As measured, NaCl (Fm-3m) has a band gap of 8.81 eV. With GW (G0W0@LDA), we obtain for common salt (NaCl) a theoretical min. direct gap of 7.998 eV.
Calculations on Li2YTe2F [Cmmm, #65] with r²SCAN yield a theoretical min. direct gap of 1.306 eV.
Calculations on RbMnSn3O8 [Cm, #8] with r²SCAN yield a total magnetic moment per atom of 0.3 μB/atom.
Calculations on ordered AlP0.5As0.5 [P-4m2, #115] (with the lattice vectors of Ga2PAs) with revPBE yield a theoretical min. direct gap of 1.602 eV.
Calculations on ordered WSe1.75Te0.25 [Pm, #6] with PBE+D3(BJ) yield an atomic volume of 20 Å3/atom.
With PBE+D3(BJ), we obtain for NbWS3Se [C2/m] (+0.75% biaxial strain in the (100) plane) an E(ε) − E(0) of 1.286 meV/atom and an average in-plane stress (tensile positive) of 1.729 GPa.
Experimentally, Sr2Pd2In (C2/c) has a = 10.487, b = 6.035, c = 8.306 Å (Crystal structure determination, on the paper's own axes). Calculations on Sr2Pd2In [C2/c, #15] (uniaxial strain ε = -0.8% along [001]) with r²SCAN yield a lattice constant a of 10.50 Å, a cell parameter along the b axis of 6.062 Å, a lattice constant c of 8.290 Å, a D_calc of 6.514 g/cm3, a mean nearest-neighbour distance of 2.938 Å and a shortest Sr–X distance (X in the first shell) of 3.228 Å.
With PBE0@PBE, we obtain for ordered Sn0.5Si0.5O2 [P-42_1m, #113] a theoretical band gap Eg of 4.7 eV.
Calculations on Nb4ZrSe9Te [P3m1, #156] with PBE+D3(BJ) yield an electronic DOS in a window of about ±0.4 eV centered on the Fermi energy of 0.510 states/eV per atom.
With SevenNet-0 (machine-learned potential), we obtain for TiNbCo6 [P4/mmm] (-1% uniaxial strain along [001]) an E(ε) − E(0) of 0.294 meV/atom and a uniaxial normal stress (compression negative) of -0.814 GPa.
With PBE, we obtain for MgSn5O6 [Cm] a ΔHf of -1.5 eV/atom.
Calculations on Nb2CN [P3m1, #156] (uniaxial strain ε = +1.2% along [1-100]) with PBEsol yield a lattice constant a of 3.287 Å, a lattice constant c of 5.768 Å, a D_calc of 6.584 g/cm3, a mean nearest-neighbour distance of 2.018 Å, a shortest N–X distance (X in the first shell) of 2.015 Å and a maximum first-shell N–neighbour separation r_max of 2.086 Å.
Calculations on NbMnB4 [Pmmm] (+1.5% uniaxial strain along [010]) with PBEsol yield a maximum first-shell Mn–neighbour separation r_max of 2.363 Å and an average transverse strain of -0.270 %.
Calculations on Al4PAsSb2 [P1] with PBE yield a directionally averaged hole effective mass (harmonic mean) of 0.220 mₑ.
Calculations on Eu2Ni5C3 [P4/mbm] with PBE+U yield a lattice constant a of 8.286 Å and a lattice constant c of 4.037 Å.
As measured, CdSnO3 (Pnma) has a band gap of 3.0 eV (powder). With vdW-DF2, we obtain for CdSnO3 [Pca21] (remark: doubtful: the gap is so narrow that the bands may be crossed or inverted) a theoretical min. direct gap of 0.054 eV.
Calculations on RuCoNi2Si8 [Cmmm, #65] with GFN1-xTB (tight binding) yield a polycrystalline shear modulus in the Voigt-Reuss-Hill approximation of 15.51 GPa, an E_VRH of 44.67 GPa, a ν (Hill average) of 0.440, a longitudinal wave speed cL in a polycrystal of 5.541 km s⁻¹, a speed of sound (shear waves, polycrystal) of 1.818 km s⁻¹ and a ΘD (elastic) of 250.9 K.
Calculations on ordered Ta0.5Nb0.5P [Imm2, #44] ((010)-plane biaxial strain: -1%) with PBEsol yield an atomic volume of 15 Å3/atom.
Calculations on Ti3Al [P63/mmc] (+2.4% shear strain between [0001] and [1-100]) with r²SCAN yield a min. optical phonon freq. at Γ (imag. as negative) of 155.1 cm^-1.
With GFN1-xTB (tight binding), we obtain for Ga3PAs2 [P3m1, #156] (P3m1-type order, 17% pairs of dissimilar atoms) an atomic volume of 24 Å3/atom.
Measurements on ZrO2 (monoclinic, P21/c) find a density of 5.89 g/cm³ (298 K). With PBEsol, we obtain for rutile-type zirconium(IV) oxide a D_calc of 5.356 g/cm3, a mean nearest-neighbour distance of 2.098 Å, a lattice constant a of 4.854 Å, a lattice constant c of 3.243 Å and a ⟨d⟩ from the Zr site to its 6 NNs of 2.099 Å.
With HSEsol, we obtain for a sheet of HfVSe4 a highest spin magnetic moment among all atomic sites of 1.612 Bohr magnetons.
Calculations on ordered Si0.375Ge0.625 [P-43m, #215] ((001)-plane biaxial strain: +1%) with CHGNet 0.3.0 (machine-learned potential) yield a min. optical phonon freq. at Γ (imag. as negative) of 29.40 cm^-1.
Calculations on Mn3SO6 [R3, #146] with PET-OMat-S (machine-learned potential) (remark: without LO-TO splitting) yield a highest-frequency Γ mode without LO–TO splitting of 695 cm^-1.
Calculations on ScYGaN3 [C2/c] with PBE yield a min. optical phonon freq. at Γ (imag. as negative) of -235.8 cm^-1.
Calculations on TiVSi4 [F222] with PBEsol yield a ΔHf of -0.6 eV/atom.
With PET-MAD-S 1.6 (machine-learned potential), we obtain for GeSi5 [P3m1, #156] a polycrystalline shear modulus in the Voigt-Reuss-Hill approximation of 53.30 GPa, an E_VRH of 132.1 GPa, a stiffness matrix element C11 of 163.9 GPa, a stiffness matrix element C12 of 50.16 GPa, a stiffness matrix element C13 of 40.14 GPa and a stiffness matrix element C33 of 172.6 GPa.
With PBEsol, we obtain for Ca2HfZrO6 [P4/mmm, #123] an atomic volume of 14 Å3/atom.
With PBEsol, we obtain for a sheet of ordered W0.5Mo0.5O3 (in-plane uniaxial ε = +2%, ⊥ shortest lattice translation, other dimensions kept constant) (remark: doubtful) an ionization potential of 8.7 eV.
Calculations on CSi7 [P-4m2] with PET-OMat-S (machine-learned potential) yield an atomic volume of 18 Å3/atom.
With PBEsol, we obtain for YSc2AlN4 [P1] (P1 order with 50% unlike pairs) a ΔHf of -1.7 eV/atom.
Calculations on Pb3Sn [C2/m, #12] with WC yield a DOS at EF of 0.515 states/eV per atom.